Computed values

Zn2SnO4 (dizinc stannate) (Cmmm) | SevenNet-0 (machine-learned potential) | atomic volume 12.2 A^3/atom
La-Ag-Zn-In compound La2Ag4ZnIn3 (Amm2) | PET-OMAD-S (machine-learned potential) | atomic volume 23.1 A^3/atom
FrAgF5 (C2/m), -1% biaxial strain in the (010) plane | HISS | atomic volume 18.9 A^3/atom
Zn2Cd3SSe4 (Imm2) | DFT (r2SCAN) | atomic volume 25.6 A^3/atom
ordered ZnS0.8Se0.2 (R3m) | HSE03 | atomic volume 20.6 A^3/atom
ordered Ge0.25Si0.75 (P-4m2), +1.5% biaxial strain in the (001) plane | DFT (r2SCAN) | atomic volume 21.1 A^3/atom
Sc2PBi (P6_3/mmc) | optB88-vdW | atomic volume 22.5 A^3/atom
Ta3Ti3Ge2Si (P-62m) | OFR2 | atomic volume 15.8 A^3/atom
BiTeBr (bismuth telluride bromide) (P2_1/m) | PET-MAD-S 1.6+D3(BJ) (machine-learned potential) | atomic volume 35.6 A^3/atom
Zr-Sc-Al compound Zr2ScAl9 (P-3m1) | MS-B86bl | atomic volume 17.3 A^3/atom
ordered AgInSe1.5S0.5 (Pm), -1% uniaxial strain along [010] | DFT (r2SCAN) | atomic volume 27.4 A^3/atom
TaW3B4 (tantalum tungsten boride) (Pmm2) | DFT (r2SCAN) | atomic volume 10.5 A^3/atom
Cu-Al-Ni compound Cu3AlNi2 (P3m1) | r²SCAN+rVV10 | atomic volume 11.5 A^3/atom
BaNiO3 (barium nickel trioxide) (Pm-3m) | hybrid DFT (HSE06) (remark: doubtful) | atomic volume 12.3 A^3/atom [expt.: BaNiO3 (P63mc): volume = 13.20 Å³/atom (diffraction)]
In2Ga3AlSb6 (indium gallium aluminum antimonide) (Pmm2) | DFT-PBEsol | atomic volume 30.6 A^3/atom
MgHg2Zn2S5 (Imm2) | SCAN+rVV10 | atomic volume 22.2 A^3/atom
HfTiSi (hafnium titanium silicide) (I4/mmm) | hybrid DFT (HSE06) | atomic volume 17.1 A^3/atom
TlSiP (R3m) | DFT-PBEsol | atomic volume 24.4 A^3/atom
ordered RbNa0.5Li0.5Se (P-4m2) | r²SCAN-L | atomic volume 28.5 A^3/atom
VTiSiC3 (P3m1), at 6 GPa | hybrid DFT (HSE06) | atomic volume 11.1 A^3/atom
BaZnOTe (P6_3mc) | DFT (r2SCAN) | atomic volume 25.9 A^3/atom
Ga5P4Sb (I-4) | GFN1-xTB (tight binding) | atomic volume 23.5 A^3/atom
MnCaSe2 (R-3m) | DFT (LDA) (remark: not the ground state) | atomic volume 21.5 A^3/atom
Sc-Cu-Al compound Sc3CuAl2 (P4/mmm) | hybrid DFT (HSE06) | atomic volume 18.8 A^3/atom
TiNH (F-43m) | TPSS | atomic volume 8.5 A^3/atom
Ti-Sn compound Ti3Sn (Pm-3m), -1.6% biaxial strain in the (001) plane | WC | atomic volume 17.3 A^3/atom
NbVRe2 (Fm-3m) | r²SCAN+SOC | atomic volume 15.1 A^3/atom
SrLa2CSn (P4/mmm) | HISS | atomic volume 29.0 A^3/atom
AlN (aluminium nitride) (Fm-3m) | DFT-PBEsol | atomic volume 8.3 A^3/atom [expt.: AlN (P63mc): volume = 10.43 Å³/atom (diffraction)]
Au-Ni-Zn compound AuNi2Zn (I-4m2) | MACE-MPA-0 (machine-learned potential) | atomic volume 13.3 A^3/atom
Mn-Co compound MnCo3 (Pm-3m) | DFT-PBEsol | atomic volume 10.1 A^3/atom
trigonal iron thiogallate | DFT (LDA) | atomic volume 17.7 A^3/atom [expt.: volume = 19.91 Å³/atom (diffraction)]